Simulation summary

Calculations on Mo2Se3Te in #156 with PBE+D2 yield an electron effective mass of 0.52 electron masses.

Calculations on L11 silver antimony telluride with DFT-PBEsol yield a density of states within about 0.2 eV of the Fermi level of 0.268 states/eV per atom and a mean Fermi velocity of 7.178 10⁵ m/s.

Calculations on Mn2SSe in #166 (+4.5% isotropic strain within the (0001) plane) with DFT-PBEsol (remark: doubtful) yield an energy relative to the unstrained cell of 25.82 meV/atom.

Calculations on the hafnium niobium oxide Hf3NbO8 in #65 with MACE-MPA-0 (machine-learned potential) (remark: without LO-TO splitting) yield a highest zone-center phonon of 656 cm⁻¹.

With DFT-r2SCAN, we obtain for the lithium iron fluoride Li4FeF7 in #216 a largest spin moment on one atom of 4.320 μB.

With DFT-PBE, we obtain for the scandium gallium nitride ScGaN2 in #123 a formation energy of -0.9 eV per atom.

With DFT (LDA), we obtain for the zirconium molybdenum sulfide ZrMoS4 in #187 (under uniaxial strain of +1.6% in the [0001] direction) (remark: doubtful) a density of states within about 0.2 eV of the Fermi level of 0.174 states/eV per atom.

With DFT-PBE, we obtain for the gallium aluminum phosphide Ga4AlP5 in #8 (-1% isotropic strain within the (001) plane) a volume of 21 Å³ per atom.

With DFT-r2SCAN, we obtain for In2ClI in #123 a lowest optical phonon at the zone centre (negative if imaginary) of -71.61 cm⁻¹.

With PET-MAD-S 1.6 (machine-learned potential), we obtain for SnSi5C6 in P3m1 a volume of 11 Å³ per atom.

Calculations on Zr3Nb3C4 in P3m1 with DFT-PBEsol (remark: doubtful) yield a density of states within about 0.2 eV of the Fermi level of 0.598 states/eV per atom.

With DFT-PBE, we obtain for Cs3Rb in Fm-3m a volume of 108 Å³ per atom.

With RPBE+D3, we obtain for lithium thiophosphate in #121 (under uniaxial strain of -1% in the [110] direction) an energy relative to the unstrained cell of 0.164 meV/atom and a uniaxial stress, positive in tension of -0.243 GPa.

Calculations on Hf2GeSiO8 in #35 with DFT-PBE yield a volume of 11 Å³ per atom.

With PET-OMat-S (machine-learned potential), we obtain for Sn6Ge5Si in Cm (remark: without LO-TO splitting) a highest zone-center phonon of 340 cm⁻¹.

Calculations on NbNiAl2 intermetallic in #225 with MACE-MPA-0 (machine-learned potential) (remark: without LO-TO splitting) yield a highest zone-center phonon of 311 cm⁻¹.

With DFT-PBEsol, we obtain for nickel disilicide in #139 a volume of 12 Å³ per atom. As measured, NiSi2 (Fm-3m) has a volume of 13.17 Å³/atom (diffraction).

With PBE+U, we obtain for the lithium bismuth niobium oxide Li2BiNbO6 in #146 (remark: doubtful) a hole mass (harmonic mean over directions) of 3.179 m_e.

Calculations on Rb2PbGeO4 in #5 with DFT-r2SCAN yield a density of 4.992 g/cm³, a mean distance to the nearest neighbour of 2.120 Å, a lattice constant a of 7.590 Å, a lattice constant b of 9.019 Å, a lattice constant c of 5.785 Å and a β of the conventional cell of 120.1 °.

Calculations on the manganese molybdenum sulfide MnMoS3 in #11 with MACE-MPA-0 (machine-learned potential) (remark: not the ground state) yield a lowest optical phonon at the zone centre (negative if imaginary) of 64.91 cm⁻¹.

Calculations on the iron aluminum boride Fe3AlB in #221 with DFT-PBE yield a magnetic moment of 0.8 μB per atom.

Calculations on the iron rhodium tin germanide FeRh4SnGe2 in #55 with DFT-PBE yield a largest spin moment on one atom of 2.710 μB.

Calculations on TaCu intermetallic in #166 with PET-OMat-S (machine-learned potential) yield a bulk modulus of 164 GPa.

Calculations on a two-dimensional (2D) nanosheet of molybdenum ditelluride with PET-MAD-S 1.6 (machine-learned potential) yield a mean in-plane Young's modulus of the sheet of 86.03 N/m.

Calculations on Mn2NiAgAl4 intermetallic in #47 with DFT-PBE yield a volume of 14 Å³ per atom.

Calculations on AgCu intermetallic in #123 (under uniaxial strain of +3% in the [001] direction) with DFT (LDA) yield a calculated band gap of 0.0 eV.

Calculations on the cobalt nickel silicide Co3Ni2Si10 in #12 with MACE-MPA-0 (machine-learned potential) yield a volume of 13 Å³ per atom.

Calculations on NaLaO2 in R-3m with DFT-PBEsol yield a volume of 16 Å³ per atom.

Calculations on Sc3La in Fm-3m with vdW-DF-cx yield a volume of 26 Å³ per atom.

With MACE-MPA-0 (machine-learned potential), we obtain for the lithium iron nitride LiFeN in #186 (+1.5% axial strain along [0001] at fixed cross-section) (remark: doubtful: it relaxed to a cell whose proportions differ from the given one's by over 8%) an energy relative to the unstrained cell of 0.705 meV/atom and a uniaxial stress, positive in tension of 1.396 GPa.

With DFT (LDA), we obtain for NbCo2 in Fd-3m a density of 9.793 g/cm³, a mean distance to the nearest neighbour of 2.463 Å, a lattice constant a of 6.588 Å and a mean distance from the Nb site to its 16 nearest neighbours of 2.762 Å. Experimentally, NbCo2 (Fd-3m) has a = 6.774 Å (diffraction).

With rev-vdW-DF2, we obtain for PBr3 in P63 a formation energy of -0.6 eV per atom.